DFT results

HfPtSe2Te2 (Pm) by DFT-LDA -> volume per atom 24.0 Å³/atom
Cd₂HgMgO₆Zn₂ (No. 8) by SevenNet-l3i5 (machine-learned potential) -> volume per atom 14.8 Å³/atom
ordered InSb₀.₃₇₅P₀.₁₂₅As₀.₅ (No. 160) by PET-OMAD-S (machine-learned potential) -> volume per atom 30.2 Å³/atom
AgTaS3 (Cmcm) by PET-OMat-S (machine-learned potential) -> volume per atom 18.9 Å³/atom [experimental value: volume 18.39 Å³/atom (diffraction)]
Cd₂SeTe₂Zn (No. 44) by DFT-LDA -> volume per atom 28.8 Å³/atom
α-gallium phosphate (No. 152) by GGA-PBE -> volume per atom 13.6 Å³/atom [experimental value: volume 12.60 Å³/atom (173 K, diffraction)]
Bi3SbS2TeSe3 (Cm) by PET-MAD-S 1.6+D3(BJ) (machine-learned potential) -> volume per atom 28.3 Å³/atom
Zn12SeSTe10 (P1) by MACE-MPA-0 (machine-learned potential) -> volume per atom 28.4 Å³/atom
ordered SiSe₀.₅S₁.₅ (No. 8) by PBE+D3(BJ) -> volume per atom 24.8 Å³/atom
Cl₄Li₁₀NP (No. 6) by MACE-MPA-0 (machine-learned potential) -> volume per atom 16.3 Å³/atom
PtSeTe (P3m1) by GGA-PBEsol -> volume per atom 21.8 Å³/atom
magnesium metavanadate (MgV₂O₆) (No. 12) by PET-OMat-S (machine-learned potential) -> volume per atom 13.9 Å³/atom [experimental value: volume 11.28 Å³/atom (diffraction)]